DFT results

According to r2SCAN+rVV10, arsenic dioxide (Pnma) has a min ω_opt(Γ) of -72 cm⁻¹ and a maximum phonon frequency ω_max at Γ (with NAC) of 938 cm⁻¹. According to the study of a defect (r2SCAN+rVV10, against HSE06's band edges, with one trapped carrier's self-interaction removed), lithium incorporated on the mercury sublattice in cinnabar (mercury sulfide) has a ΔH_f of the defect at E_F = E_VBM + E_g/2 in its most favorable growth limit of 0.46 eV. At the r2SCAN meta-GGA level, the (010) surface of K2MgWO2(PO4)2 (P1) (on: cation) shows a NH3 adsorption energy at a metal or metalloid cation site of -1.73 eV. According to PET-MAD, a (001)-oriented NbWNi6 surface (Pmm2) has a ΔE_ads of undissociated H2S (relaxed and computed with an ML potential) of -0.95 eV. At the r2SCAN meta-GGA level, a (0001)-oriented Ag18CuN6Se5O18 surface (P3) shows a γ_surf of 0.4 J/m^2. At the r2SCAN meta-GGA level, ScV2O4 (I4_1/amd) shows a shear modulus of 48 GPa and a Young's modulus E of 134 GPa. At the r2SCAN, against HSE06's band edges level, phosphorus at an interstitial site in pyrochlore lanthanum hafnate shows a defect donor level below the conduction band edge of 2.07 eV, a defect acceptor level above the valence band edge of 3.92 eV and a distance of the deepest charge transition level from the closer band edge of 2.07 eV. According to r2SCAN+U, Mn16O3SeF24 (I222) has a calculated density of 4.36 g/cc and an E_hull (compound itself excluded from the hull) of 30 meV per atom. At the a hybrid's calculation of manganese's light (HSE06 ΔSCF on r2SCAN+U's structure, scaled to measurement) level, zinc metasilicate (Cmme) shows a Mn²⁺ emission energy of 2.051 eV. At the r2SCAN meta-GGA level, ZrBe2 (P6/mmm) shows an elongation of the crystal's equilibrium form of 1, a flatness of the crystal's equilibrium form of 1.26, a mean surface energy of the equilibrium morphology of 1.94 J/m^2, a ΔE_f (5 nm particle) of 0.032 eV per atom, a sphericity Ψ of the equilibrium particle shape of 0.91 and an A({0001})/A_total from the Wulff construction of 1.3 %. According to r2SCAN+rVV10, the (100) surface of Cu2HgSiTe2S2 (C2) has an electron affinity (semilocal DFT) of 4.15 eV and a semilocal ionization energy of 4.56 eV. According to HSE06 hybrid DFT, BaHoAgS3 (C2/m) (remark: 4f levels left out) has a theoretical band-gap energy of 1.9 eV. According to r2SCAN meta-GGA, a (0001)-oriented La4ZrN4 surface (R-3m) has a γ_surf of 0.6 J/m^2. According to r2SCAN meta-GGA, Pt2Ga2Al (P-3m1) has a calculated density of 11.44 g/cc, an E_hull (compound itself excluded from the hull) of 29 meV per atom, a cohesive energy (E_coh) of 4.92 eV per atom and a density of states at the Fermi level of 0.18 per eV per atom. According to r2SCAN meta-GGA, a (001)-oriented BiZr2O2 surface (I4/mmm) has a γ_surf of 0.9 J/m^2. At the r2SCAN+rVV10 level, Y2FeC2 (C2/m) shows a calculated density of 5.40 g/cc, an E_hull (compound itself excluded from the hull) of 29 meV per atom, a cohesive energy (E_coh) of 6.16 eV per atom and a density of states at the Fermi level of 0.48 per eV per atom.